DFT results

Crystal; Space group; System; Functional; Remark; Result; experiment
PtAsCu6; Fm-3m; on the lattice of PdPtCu6; WC; -; D(EF) 0.378 states/eV per atom; -
Sc2GaAlN4 (scandium gallium aluminum nitride); Cm; -; DFT (PBE); -; frequency of the lowest Γ-point optical mode (negative values denote imaginary frequencies) 113.3 cm⁻¹; -
Y2FeAlO6 (yttrium iron aluminum oxide); Fm-3m; at 5 GPa; DFT (PBE); -; magnetic moment 0.1 μB per atom; -
InTe (indium telluride); P63/mmc; -; PBEsol+D3(BJ); doubtful: the gap is so narrow that the bands may be crossed or inverted; theoretical bandgap 0.1 eV; InTe (P63/mmc): band gap 1.8 eV (film, 2 layers, scanning tunnelling spectroscopy)
Sn5Ge7 (tin germanide); P3; -; DFT (PBEsol); doubtful: it includes the strain energy of another functional's geometry; E_f 0.1 eV atom⁻¹; -
Ru; Fm-3m; -; r2SCAN meta-GGA; -; "N(E) within ~0.2 eV of EF 1.038 states/eV per atom; Fermi velocity averaged over the Fermi surface 7.077 10⁵ m/s"; -
HfTi2Ta3N6 (hafnium titanium tantalum nitride); Pmm2; +1.5% uniaxial strain along [001]; PW91; -; N(E) within ~0.4 eV of EF 0.421 states/eV per atom; -
InAuO; Cmme; -; PBE+D4; -; mean atomic volume 20 Å³/atom; -
intermetallic La3Ni2Sn7; Cmmm; -; DFT (PBE); -; largest atomic spin magnetic moment 0.000 μB; -
antiperovskite Ca3SnO; Pm-3m; -; DFT (PBE); doubtful: it includes the strain energy of another functional's geometry; E_f -1.6 eV atom⁻¹; -
NaLaSn2O6 (sodium lanthanum tin oxide); I-42m; -; DFT (PBE); -; E_f -2.1 eV atom⁻¹; -
HfSe2 (hafnium selenide); -; 2D slab; r2SCAN meta-GGA; -; EA 4.9 eV; -